Computed values

At the SevenNet-l3i5 (machine-learned potential) level, TiMo6 in Fmmm shows a bulk modulus K of 239 GPa. According to DFT (r2SCAN), MgLa2WO6 in R-3 has a volume of 12.5 A^3/atom. According to PET-OMAD-S (machine-learned potential), tetragonal Ba3GeSe4 in P4/mmm, No. 123 has a c44 of 12.69 GPa, a Hill-averaged Poisson ratio of 0.282, an aggregate compressional wave velocity V_P of 3.693 km s⁻¹, a polycrystalline transverse sound velocity of 2.035 km s⁻¹ and an elastic-constant Debye temperature T_D of 211.7 K. At the DFT (r2SCAN) level, rhombohedral SrV2Sb2O7 in R32, No. 155 shows a net spin moment of 0.00 μ_B/atom. At the DFT-PBEsol level, monoclinic Ta3Hf2C5 in C2/m, No. 12 (remark: doubtful: it includes the strain energy of another functional's geometry) shows a formation energy from the elements of -0.82 eV per atom. According to DFT (LDA), orthorhombic Al2B2N3Sb in Amm2, No. 38 has a volume of 13.7 A^3/atom. At the DFT-PBEsol level, cubic LiLaHfTiO6 in F-43m, No. 216 (at 5 GPa) shows a calculated electronic band gap of 2.34 eV. At the GFN1-xTB (tight binding) level, cubic NiSi in F-43m, No. 216 shows a volume of 18.0 A^3/atom. Experiment gives NiSi (Pnma) a volume of 12.09 Å³/atom (diffraction).